crystal; symmetry; case; method; result; measured
TaNbO₅; No. 31; -; PBEsol; "cell parameter a 3.834 Å; b lattice parameter 3.901 Å; c-axis lattice parameter 12.96 Å; mass per unit volume 6.066 g cm⁻³; mean nearest-neighbor separation 1.885 Å"; -
HfSnO4; P21/c; +1% uniaxial strain along [001]; PBEsol; "softest optical mode frequency at q = 0 (negative if unstable) 88.44 1/cm; ε_∞ (isotropic average) 4.595; directionally averaged long-wavelength refractive index 2.143"; -
TaNb₅Mo₆Al₄; No. 5; -; SevenNet-l3i5 (machine-learned potential); "VRH shear modulus G 73.41 GPa; E_Hill 194.3 GPa; ν_VRH 0.324; v_L (polycrystal) 5.805 km s⁻¹; aggregate shear-wave velocity V_S 2.964 km s⁻¹; Debye temperature (elastic) 388.3 K"; -
delafossite PtCoO₂; -; -; PBEsol; "cell parameter a 2.807 Å; c-axis lattice parameter 17.71 Å; mass per unit volume 11.79 g cm⁻³; mean nearest-neighbor separation 1.911 Å; shortest center-to-vertex distance in the Pt coordination polyhedron 1.987 Å; longest Pt bond length in the first coordination shell 1.987 Å"; a = 2.82, c = 17.8 Å (delafossite)